Experiment gives PbZrO3 (Pbam) at ambient pressure a volume of 14.27 Å³/atom (100 K, diffraction). BLYP gives lead(II) zirconate (space group P2_1/m) (at 8 GPa) a volume per atom of 14 Å³ per atom.
r²SCAN predicts that Al2Se5 (space group I4/m) (-1% biaxial strain in the (001) plane) has a volume per atom of 25 Å³ per atom.
r²SCAN gives LaPdP (space group F-43m) a volume per atom of 23 Å³ per atom.
r²SCAN+rVV10 predicts that molybdenum dinitride (space group P6_3/mmc) (-1.2% uniaxial strain along [11-20]) has a volume per atom of 9 Å³ per atom.